DFT results

Crystal; Symmetry; Case; lab value; Theory; Remark; Result
Fe₂In₂O₇; #227; -; -; r2SCAN+U; may be too low, without LO-TO splitting; phonon cut-off frequency ν_max 658 cm⁻¹
15R-ZnS; #160; -; ZnS (F-43m): highest zone-centre phonon 278 cm⁻¹ (at 16 K, by Raman scattering); r2SCAN; without LO-TO splitting; ω_max(Γ) 341 cm⁻¹
CaAsP; #6; -; -; r2SCAN; -; "average phonon frequency ⟨ω⟩ 188 cm⁻¹; Debye temperature from the mean lattice vibrational frequency 361 K; maximum phonon gap 29 cm⁻¹; zero-point vibrational energy 35.0 meV/atom; constant-volume specific heat capacity at 298 K 0.474 J/(g K)"
La₂WO₆; #31; -; -; r2SCAN; -; "upper limit of the energy barrier to polarisation reversal 58.2 meV/atom; upper bound to the double-well depth of the polar distortion 58.2 meV/atom; excess energy of the non-polar reference phase over the polar crystal 58.2 meV/atom"
BaCaTa₂O₇; #71; hole transport; -; HSE06 + spin-orbit coupling; -; "S at carrier concentration 1e+18 cm⁻³ and T = 900 K 731 μV K⁻¹; S at carrier concentration 1e+19 cm⁻³ and T = 900 K 533 μV K⁻¹; S at carrier concentration 1e+20 cm⁻³ and T = 900 K 334 μV K⁻¹; S at carrier concentration 1e+21 cm⁻³ and T = 900 K 141 μV K⁻¹"
CoFeF4; P21/c; -; -; HSE06; -; "optical permittivity ε_opt 2.40; index of refraction 1.55; double refraction 0.016; normal-incidence reflectivity from ε_∞ 0.047; electronic contribution to the polarizability 5.45 Å³ per formula unit"
Cu4TiSe4; I-42m; -; -; r2SCAN; -; "C11 106 GPa; C12 47.6 GPa; C13 53.6 GPa; C33 103 GPa; C44 34.7 GPa; C66 42.1 GPa"
Ag₂MgSnS₄; #82; hole transport; -; r2SCAN + spin-orbit coupling; The undoped crystal's own electrons and holes change the coefficient by 10 μV/K or more up to 10¹⁸ per cm³ at 900 K, and the second set's often at heavier doping and lower temperature too. Those values hang on the gap, and on giving electrons and holes the same relaxation time. r2SCAN usually makes a gap too narrow. HSE06 gives these bands a gap of 1.94 eV; "S at carrier concentration 1e+18 cm⁻³ and T = 900 K 761 μV K⁻¹; S at carrier concentration 1e+19 cm⁻³ and T = 900 K 576 μV K⁻¹; S at carrier concentration 1e+20 cm⁻³ and T = 900 K 380 μV K⁻¹; S at carrier concentration 1e+21 cm⁻³ and T = 900 K 198 μV K⁻¹"
AgC12N2H8Cl; C2; -; -; r2SCAN+rVV10 and r2SCAN; -; "Raman shift of the strongest line 116 cm⁻¹; percentage contribution of the strongest mode to the total integrated Raman intensity 18; Raman efficiency of the strongest peak 510 ×10⁻⁹ per cm per sr; differential Raman cross section per unit volume summed over all lines 2800 ×10⁻⁹ per cm per sr; average electronic permittivity ε_el 3.56"
MgBe₂Se₃; #9; -; -; r2SCAN; -; "strongest IR peak position 439 cm⁻¹; integrated IR intensity (strongest peak) 640 km/mol; total infrared absorption intensity 2767 km/mol; maximum polar-mode LO frequency ω_LO 533 cm⁻¹"
RbCdBr₃; #62; hole transport; -; r2SCAN + spin-orbit coupling; -; "S at carrier concentration 1e+18 cm⁻³ and T = 900 K 818 μV K⁻¹; S at carrier concentration 1e+19 cm⁻³ and T = 900 K 620 μV K⁻¹; S at carrier concentration 1e+20 cm⁻³ and T = 900 K 421 μV K⁻¹; S at carrier concentration 1e+21 cm⁻³ and T = 900 K 224 μV K⁻¹"
GaAl3Sb4; P-43m; -; -; r2SCAN; -; "thermal expansion contribution to the band gap temperature coefficient at room temperature -0.02 meV/K; lattice expansion contribution to the zero-point renormalization of the band gap -9 meV; implicit (lattice dilation) shift of E_g at room temperature from its static-lattice value -10 meV"
BaSr2Sb2; P-3m1; -; -; r2SCAN+rVV10; without LO-TO splitting; ω_max(Γ) 138 cm⁻¹
TiAl₃; #139; at 300 K; -; r2SCAN; -; "phonon frequency at which cumulative κ_lat reaches 50% of the total 199 cm⁻¹; phonon frequency at which cumulative κ_lat reaches 90% of the total 290 cm⁻¹"
Bi4V2O11; Cm; -; -; r2SCAN; signs depend on the cell's orientation; "electronic part of the linear electro-optic coefficient r33 -1.17 pm/V; electronic part of the linear electro-optic coefficient r11 0.51 pm/V; electronic part of the linear electro-optic coefficient r62 0.78 pm/V; electronic part of the linear electro-optic coefficient r23 -0.75 pm/V; electronic part of the linear electro-optic coefficient r51 0.44 pm/V; electronic part of the linear electro-optic coefficient r42 -0.78 pm/V"
Ba₃MgGeN₄; #52; at 300 K; -; r2SCAN; -; "lattice heat conductivity 2.2 W m-1 K-1; isotopically pure lattice thermal conductivity 2.3 W m-1 K-1; lattice thermal conductivity including grain-boundary scattering (100 nm grains) 1.7 W m-1 K-1; lattice thermal diffusivity 1.2 mm²/s; constant-volume volumetric heat capacity ρc_v 1.87 MJ/(m³ K); anharmonic phonon line width in % of frequency (heat-capacity-weighted average) 2.3"
ZnB₄O₇; #63; -; -; r2SCAN; -; "vibrational free energy at 50 K 122 meV/atom; vibrational free energy at 100 K 122 meV/atom; vibrational free energy at 200 K 119 meV/atom; vibrational free energy at 298 K 112 meV/atom; vibrational free energy at 600 K 65 meV/atom; vibrational free energy at 1000 K -43 meV/atom"
SrMg₂Al₂N₄; #8; -; -; r2SCAN; -; "root-mean-square displacement of Sr along one axis at 298 K 0.079 Å; root-mean-square displacement of Mg along one axis at 298 K 0.069 Å; root-mean-square displacement of Al along one axis at 298 K 0.060 Å; root-mean-square displacement of N along one axis at 298 K 0.068 Å"
MgIn₂GeO₆; #146; -; -; r2SCAN; signs depend on the cell's orientation; "electronic part of the linear electro-optic coefficient r13 -0.04 pm/V; electronic part of the linear electro-optic coefficient r33 0.53 pm/V; electronic part of the linear electro-optic coefficient r11 -0.22 pm/V; electronic part of the linear electro-optic coefficient r22 -0.13 pm/V; electronic part of the linear electro-optic coefficient r51 -0.04 pm/V; electronic part of the linear electro-optic coefficient r41 0.00 pm/V"
KCrF₆; #148; -; -; r2SCAN+U; "has imaginary modes; without LO-TO splitting"; ω_max(Γ) 661 cm⁻¹
RbCa₂Ta₃O₁₀; #123; conduction-band electrons; -; r2SCAN + spin-orbit coupling; -; "S at carrier concentration 1e+18 cm⁻³ and T = 900 K -547 μV K⁻¹; S at carrier concentration 1e+19 cm⁻³ and T = 900 K -350 μV K⁻¹; S at carrier concentration 1e+20 cm⁻³ and T = 900 K -166 μV K⁻¹"
V₃S; #121; -; -; r2SCAN; -; calculated E_gap 0.0 eV
hexagonal YPdAl; #189; -; -; r2SCAN; -; "unscreened plasma energy ħω_pl 4.3 eV; v_F,rms 0.45 ×10⁶ m/s; ħω_ln 13 meV; α²F(ω)/ω-weighted RMS phonon energy 17 meV; EPC constant λ × second moment of the phonon energy ⟨ω²⟩ 150 meV²; energy below which phonons contribute 50% of the EPC constant λ 14 meV"
AgBiP₂Se₆; #148; -; -; r2SCAN+rVV10 and r2SCAN; -; "Raman shift of the strongest line 143 cm⁻¹; percentage contribution of the strongest mode to the total integrated Raman intensity 22; Raman efficiency of the strongest peak 6400 ×10⁻⁹ per cm per sr; differential Raman cross section per unit volume summed over all lines 29000 ×10⁻⁹ per cm per sr; average electronic permittivity ε_el 9.01"